Compound; Space group; System; observed; Theory; Remark; Result
orthorhombic B1 Mo1 Ta1; Cmcm; -; -; RPA@r²SCAN; -; E_form -0.6 eV/atom
tetragonal Ag5 Mg1 Sr1; I-4m2; +0.5% biaxial strain parallel to (001); -; PBEsol; -; volume per atom 20 Å³/atom
B11 TiCu; -; +2.25% [001]/[100] shear strain; -; EAM (force field); -; "energy relative to the unstrained structure 1.690 meV per atom; τ 1.649 GPa"
triclinic C28H30O2S2; P-1; at 2 gigapascals; -; rVV10; -; hole effective mass (harmonic mean over directions) 1.701 m_e
rhombohedral Mo4 Nb2 W1; R3m; -; -; r²SCAN+SOC; -; density of electronic states g(E) within roughly 0.2 eV on either side of the Fermi level 0.762 states/eV per atom
rhombohedral Ga1 H6 Ru1; R-3; -; -; SevenNet-l3i5 (machine-learned potential); doubtful: the cell is unstable against strain in DFT; "Voigt–Reuss–Hill shear modulus 8.91 GPa; polycrystalline Young's modulus (Hill) 20.74 GPa; second-order elastic constant C11 23.62 GPa; second-order elastic constant C12 -1.22 GPa; second-order elastic constant C13 1.71 GPa; second-order elastic constant C33 47.44 GPa"
MnAg10; C2/m; -; -; PET-OMat-S (machine-learned potential); -; lowest zone-center optical phonon frequency (negative if imaginary) 68.19 cm^-1
monoclinic C6H6BrN; P21/m; at 3 gigapascals; C6H6BrN (P21/m): a = 6.189, b = 6.614, c = 7.835 Å (single crystal, 120 K, single-crystal X-ray diffraction, on the paper's own axes); r²SCAN+D3(BJ); -; "a-axis lattice constant 5.861 angstrom; unit-cell edge length b 5.942 angstrom; unit-cell parameter c 7.500 angstrom; mass density 2.188 g/cc; mean nearest-neighbour (NN) spacing 1.197 angstrom; minimum first-shell coordination distance d_min of N 1.306 angstrom"
monoclinic C7H3IN4; P21; at 3 gigapascals; C7H3IN4 (P21) at ambient pressure: volume = 13.22 Å³/atom (100 K, diffraction); r²SCAN+D3(BJ); -; volume per atom 11 Å³/atom
orthorhombic Fe1 Mg1 Pd6; Cmmm; -; -; r2SCAN; -; magnetic moment 0.6 Bohr magnetons per atom
FeSbP; Pmn21; -; -; PBEsol+DMFT; -; "maximum PM-phase persistent d-shell moment 0.386 Bohr magnetons; maximum short-time (τ = 0) d-shell moment 1.675 Bohr magnetons; quasiparticle mass enhancement 1.574"
tetragonal Co5 Cu4; I4/mmm; -; -; PBEsol; -; "density of electronic states g(E) within roughly 0.2 eV on either side of the Fermi level 1.054 states/eV per atom; spin polarization around the Fermi energy -69.96 %; maximum spin magnetic moment on a single atom 1.622 Bohr magnetons"
monoclinic Al7 P6 Sb1; Cm; -; -; r2SCAN; -; volume per atom 22 Å³/atom
Zn4Se3; R-3m; -; -; rev-vdW-DF2; -; density of electronic states g(E) within roughly 0.2 eV on either side of the Fermi level 0.418 states/eV per atom
tetragonal Cu1 Ga1 Pd2; P4/mmm; +0.8% biaxial strain parallel to (001); -; PBEsol+SOC; -; calculated electronic band gap 0.0 eV
Sr2Sc2O5; P4/mmm; -2% uniaxial strain along [100]; -; DD-RSH-CAM; -; calculated min. direct gap 4.860 eV
trigonal Mn1 P2 Se2; P-3m1; -; -; rev-vdW-DF2+SOC; -; "density of electronic states g(E) within roughly 0.2 eV on either side of the Fermi level 0.598 states/eV per atom; maximum spin magnetic moment on a single atom 2.151 Bohr magnetons; max. abs. orbital moment on a single atom 0.019 Bohr magnetons"
orthorhombic P1 Ru6 Zn5; Immm; -; -; r2SCAN; -; density of electronic states g(E) within roughly 0.4 eV on either side of the Fermi level 1.006 states/eV per atom
AgBSe2; I-42d; -; -; r2SCAN; -; E_form -0.1 eV/atom
MoCoIrGe; F-43m; -; -; PET-OMat-S (machine-learned potential); without LO-TO splitting; maximum zone-center phonon frequency (no LO-TO splitting) 229 cm^-1
tetragonal Al1 F6 Rb3; I4/mmm; -; -; vdW-DF-cx; -; volume per atom 18 Å³/atom
ThCr2Si2-type BaNi2As2; -; -; -; r2SCAN; -; volume per atom 20 Å³/atom
Ta2Ru; P-3m1; -; -; HSE06; -; E_form -0.4 eV/atom
Be2Cd3Se2Te3; R3m; -; -; r2SCAN; -; hole effective mass (harmonic mean over directions) 0.316 m_e